Q: What does PET-OMat-S (machine-learned potential) give for ThCoAl₄ (No. 63) (remark: without LO-TO splitting)?
A: The maximum zone-center phonon frequency (no LO-TO splitting) is 408 cm⁻¹.

Q: What does PBE+D3(BJ) give for Sn3SiO8 (Cmmm) (+1% biaxial strain in the (100) plane)?
A: The atomic volume is 12 Å^3/atom.

Task: estimate the PET-OMat-S (machine-learned potential) result for FeGeSi (No. 65) (under biaxial strain of -1% in the (001) plane).
Answer: atomic volume 13 Å^3/atom

Q: What does HSE06@PBE give for Cs₂MgH₂F₂ (No. 139) (+3% strain applied along the [001] axis)?
A: The calculated Eg (direct) is 4.854 eV.

Task: estimate the DFT (r2SCAN) result for Ba₃SrMo₄O₁₆ (No. 1) (+1.5% (010) biaxial strain, out-of-plane dimension fixed).
Answer: calculated VBM–CBM gap 4.4 eV

Task: estimate the HSE06@PBE result for MgZnSn₂O₆ (No. 146) (+2.4% (0001) biaxial strain, out-of-plane dimension fixed).
Answer: calculated VBM–CBM gap 3.4 eV

Q: What does DFT (PBE) give for MgTi₂Co₂ (No. 127)?
A: The largest local spin magnetic moment μ_spin is 0.000 μ_B.

Task: estimate the DFT (PBE) result for La₂CuIn (No. 123) (keeping the La₂CuAl lattice).
Answer: mean NN distance 3.176 angstrom and mean distance between the indium site and the 14 closest atoms 3.523 angstrom

Task: estimate the DFT (PBEsol) result for WC-type chromium monocarbide (under biaxial strain of -2% in the (0001) plane).
Answer: strain perpendicular to the (0001) plane 1.005 %

Q: What does DFT (PBE) give for MnNiSi (No. 62)?
A: The formation enthalpy is -0.5 eV/atom.

Task: estimate the PET-OMat-S (machine-learned potential) result for CSi₄ (No. 12).
Answer: atomic volume 14 Å^3/atom

Task: estimate the DFT (PBEsol) result for V₃CB₂ (No. 38).
Answer: atomic volume 10 Å^3/atom

Task: estimate the PBE+D3(BJ) result for Hf2S2TeSe (P3m1) (+2.4% biaxial strain in the (0001) plane).
Answer: strain perpendicular to the (0001) plane -1.058 %

Q: What does DFT (PBEsol) give for Ga₄Al₃As₇ (No. 160)?
A: The atomic volume is 23 Å^3/atom.

Task: estimate the HSE06@PBE result for MgCdS₂ (No. 166).
Answer: calculated VBM–CBM gap 2.4 eV

Task: estimate the PBE+D3(BJ) result for Sb₃AsSe₃ (No. 160).
Answer: unit-cell parameter a 10.29 angstrom, lattice constant c 6.548 angstrom, ρ_calc 5.614 g cm⁻³, mean NN distance 2.487 angstrom, minimum distance from Se to its nearest neighbors 2.408 angstrom and longest Se–neighbour distance in the first coordination sphere 2.592 angstrom

Q: What does MACE-MPA-0 (machine-learned potential) give for wurtzite BeO (P63mc) (+2% uniaxial strain along [11-20])?
A: The elastic strain energy is 2.800 meV atom⁻¹ and the uniaxial stress σ (positive in tension) is 6.234 GPa.

Q: What does PW91 give for TaNbS₅ (No. 38) (at 6 gigapascals)?
A: The electronic DOS in a window of about ±0.2 eV centered on the Fermi energy is 0.564 states/eV per atom.

Q: What does DFT (PBE) give for Cu₂NCl (No. 77)?
A: The electronic DOS in a window of about ±0.4 eV centered on the Fermi energy is 0.606 states/eV per atom, the near-EF spin polarization is 24.91 % and the largest local spin magnetic moment μ_spin is 0.365 μ_B.

Q: What does rSCAN give for KNaTiF₆ (No. 216)?
A: The calculated VBM–CBM gap is 5.3 eV.

Q: What does MACE-MPA-0 (machine-learned potential) give for Nb₂AsP (No. 44)?
A: The formation enthalpy is -0.8 eV/atom.

Task: estimate the DFT (PBE) result for PdAgAl₄ (No. 123) (keeping the PdCuAl₄ lattice).
Answer: electronic DOS in a window of about ±0.2 eV centered on the Fermi energy 0.317 states/eV per atom

Q: What does DFT (PBEsol) give for fcc cobalt metal?
A: The atomic volume is 10 Å^3/atom.
When Co (Fm-3m) is measured, the volume is 11.13 Å³/atom (diffraction).

Q: What does DFT (LDA) give for CuVSSe (No. 25) (under biaxial strain of +0.5% in the (001) plane)?
A: The magnetization M is 0.5 μ_B/atom.

Task: estimate the PET-OMAD-S (machine-learned potential) result for B3PAsSb (P3m1).
Answer: bulk modulus K 131 GPa

Q: What does BLYP give for RhCuAl4 (I422) (-2% uniaxial strain along [001])?
A: The calculated VBM–CBM gap is 0.0 eV.

Task: estimate the DFT (r2SCAN) result for an atomically thin sheet of moly disulfide.
Answer: CBM effective mass 0.43 m_e

Task: estimate the DFT (PBE) result for Cs2Ge2Cl3Br3 (P-4m2) (at 1.5 GPa).
Answer: unit-cell parameter a 5.394 angstrom, lattice constant c 10.76 angstrom, ρ_calc 4.017 g cm⁻³, mean NN distance 2.895 angstrom, minimum distance from Cs to its nearest neighbors 3.753 angstrom and longest Cs–neighbour distance in the first coordination sphere 3.865 angstrom

Task: estimate the DFT (PBEsol) result for Ni₂GeSi (No. 31) (+2% uniaxial deformation along [010], cell otherwise fixed).
Answer: mean NN distance 2.309 angstrom, minimum distance from Ge to its nearest neighbors 2.353 angstrom and longest Ge–neighbour distance in the first coordination sphere 2.779 angstrom

Task: estimate the MACE-MPA-0 (machine-learned potential) result for CeRu₄P₁₂ (No. 204).
Answer: lowest q = 0 optical phonon frequency ν_opt (minus sign if imaginary) 83.49 cm⁻¹

Task: estimate the GW (G0W0 from PBEsol) result for NaLi₇O₄ (No. 215).
Answer: calculated Eg (direct) 6.729 eV

Task: estimate the DFT (PBE) result for SnSi₃Ge₄ (No. 115).
Answer: unit-cell parameter a 4.061 angstrom, lattice constant c 11.51 angstrom, ρ_calc 4.317 g cm⁻³, mean NN distance 2.467 angstrom, minimum distance from Ge to its nearest neighbors 2.440 angstrom and longest Ge–neighbour distance in the first coordination sphere 2.619 angstrom